Calculations on MoIrSi (F-43m) with r2SCAN (remark: without LO-TO splitting) yield a highest zone-center phonon frequency of 291 cm⁻¹.
Calculations on BaPbZr2O6 (Fm-3m) with r2SCAN (remark: without LO-TO splitting) yield a highest zone-center phonon frequency of 820 cm⁻¹.
With r2SCAN, we obtain for AgAl3 (P4/mmm) (under biaxial strain of -3% in the (001) plane) (remark: without LO-TO splitting) a highest zone-center phonon frequency of 332 cm⁻¹.
Measurements on NaBr (Fm-3m) find a highest zone-centre phonon of 135 cm⁻¹ (film, far-infrared transmission). Calculations on B1 NaBr (+2.4% (001) biaxial strain, out-of-plane dimension fixed) with r²SCAN+rVV10 (remark: doubtful; without LO-TO splitting) yield a highest zone-center phonon frequency of 186 cm⁻¹.
With PBEsol, we obtain for InGa3Al2P6 (P3m1) (remark: without LO-TO splitting) a highest zone-center phonon frequency of 453 cm⁻¹.
With PBEsol, we obtain for In2GaAlS6 (R3) (remark: without LO-TO splitting) a highest zone-center phonon frequency of 361 cm⁻¹.
Calculations on YScInN3 (P3m1) (under biaxial strain of +1.5% in the (0001) plane) with PBE (remark: without LO-TO splitting) yield a highest zone-center phonon frequency of 556 cm⁻¹.
In the lab, HfO2 (monoclinic, P21/c) shows a highest zone-centre phonon of 774 cm⁻¹ (highest Raman-active mode, Raman spectroscopy). Calculations on t-HfO2 with PBE (remark: without LO-TO splitting) yield a highest zone-center phonon frequency of 659 cm⁻¹.
When MgF2 (P42/mnm) is measured, the highest zone-centre phonon is 515 cm⁻¹ (polarized Raman scattering at room temperature). With PBE, we obtain for rutile MgF2 (P42/mnm) (remark: without LO-TO splitting) a highest zone-center phonon frequency of 494 cm⁻¹.
Calculations on Ta6AuPd (Pm-3) with EAM (force field) (remark: without LO-TO splitting) yield a highest zone-center phonon frequency of 201 cm⁻¹.
When ZnTe (F-43m) is measured, the highest zone-centre phonon is 177 cm⁻¹ (zinc blende, single crystal, 300 K, off-resonance Raman). Calculations on zinc-blende ZnTe with r2SCAN (remark: without LO-TO splitting) yield a highest zone-center phonon frequency of 177 cm⁻¹.
Calculations on Mg2ZnO3 (I4/mmm) (+3% shear strain between [001] and [110]) with PBEsol (remark: without LO-TO splitting) yield a highest zone-center phonon frequency of 558 cm⁻¹.
With PET-OMat-S (machine-learned potential), we obtain for ordered SnS0.5Se0.5 (P4/mmm) (cell parameters taken from Cd2SSe) (remark: without LO-TO splitting) a highest zone-center phonon frequency of 145 cm⁻¹.
Calculations on ordered Ga0.5Al0.5P (R3m) (under biaxial strain of -3% in the (0001) plane) with r²SCAN+D3(BJ) (remark: without LO-TO splitting) yield a highest zone-center phonon frequency of 489 cm⁻¹.
With LDA, we obtain for rock-salt ScS (Fm-3m) (remark: without LO-TO splitting) a highest zone-center phonon frequency of 338 cm⁻¹.
With PBE, we obtain for an atomically thin sheet of GeSSe (+2.4% in-plane uniaxial strain perpendicular to the shortest lattice vector, other dimensions fixed) (remark: without LO-TO splitting) a highest zone-center phonon frequency of 349 cm⁻¹.
With PBEsol, we obtain for CuLi2Sb (Fm-3m) (remark: without LO-TO splitting) a highest zone-center phonon frequency of 398 cm⁻¹.
With LDA, we obtain for ordered Mg0.5Cd0.5F2 (Cmmm) (under biaxial strain of +3% in the (010) plane) (remark: without LO-TO splitting) a highest zone-center phonon frequency of 490 cm⁻¹.
As measured, BaSe (Fm-3m) has a highest zone-centre phonon of 100 cm⁻¹ (infrared reflection TO mode). Calculations on rock-salt BaSe with PBEsol (remark: without LO-TO splitting) yield a highest zone-center phonon frequency of 108 cm⁻¹.
Calculations on ordered Cd0.25Zn0.75O (R3m) with MACE-MPA-0+D3(BJ) (machine-learned potential) (remark: without LO-TO splitting) yield a highest zone-center phonon frequency of 568 cm⁻¹.
Calculations on tetragonal PtS (+3% (100) biaxial strain, out-of-plane dimension fixed) with GFN1-xTB (tight binding) (remark: without LO-TO splitting) yield a highest zone-center phonon frequency of 333 cm⁻¹.
With LDA, we obtain for Hf2ZrTiO8 (P-4m2) (remark: without LO-TO splitting) a highest zone-center phonon frequency of 687 cm⁻¹.
Measurements on Si0.5Ge0.5 (diamond-type random alloy, Fd-3m) find a highest zone-centre phonon of 490 cm⁻¹ (film, 300 K, Raman scattering). Calculations on SiGe (R-3m) (-2% biaxial strain in the (0001) plane) with Tersoff (force field) (remark: without LO-TO splitting) yield a highest zone-center phonon frequency of 532 cm⁻¹.
Calculations on LuNbO4 (P-4m2) with PBEsol (remark: without LO-TO splitting) yield a highest zone-center phonon frequency of 643 cm⁻¹.
With PBEsol, we obtain for ordered Sn0.25Ge0.375Si0.375 (P3m1) (external pressure of 8 GPa) (remark: without LO-TO splitting) a highest zone-center phonon frequency of 449 cm⁻¹.
With PET-OMat-S (machine-learned potential), we obtain for CoNiCu (Fmm2) (remark: without LO-TO splitting) a highest zone-center phonon frequency of 258 cm⁻¹.
With PET-MAD-S 1.6 (machine-learned potential), we obtain for Li5AuCl6 (C2/m) (remark: without LO-TO splitting) a highest zone-center phonon frequency of 407 cm⁻¹.
In the lab, unstrained SiS2 (bulk chain structure of edge-sharing tetrahedra, Ibam) shows a highest zone-centre phonon of 630 cm⁻¹ (Raman). Calculations on SiS2 (P2_1/c) (under biaxial strain of +1.5% in the (100) plane) with PBE+D3(BJ) (remark: without LO-TO splitting) yield a highest zone-center phonon frequency of 588 cm⁻¹.
With EAM (force field), we obtain for Fe2CoPt5Ni2 (P4mm) (remark: without LO-TO splitting) a highest zone-center phonon frequency of 242 cm⁻¹.
Experimentally, In3P2Sb (alloy, F-43m) has a highest zone-centre phonon of 295 cm⁻¹ (film, room-temperature Raman scattering). With PET-OMAD-S (machine-learned potential), we obtain for In3P2Sb (P3m1) (remark: without LO-TO splitting) a highest zone-center phonon frequency of 310 cm⁻¹.
Experimentally, BaZrO3 (cubic perovskite, Pm-3m) at ambient pressure has a highest zone-centre phonon of 520 cm⁻¹ (ceramic, IR spectroscopy). Calculations on cubic BaZrO3 (external pressure of 4 GPa) with PBE (remark: without LO-TO splitting) yield a highest zone-center phonon frequency of 481 cm⁻¹.
Calculations on Mg2LaTaO6 (P4/mmm) with PBEsol (remark: without LO-TO splitting) yield a highest zone-center phonon frequency of 832 cm⁻¹.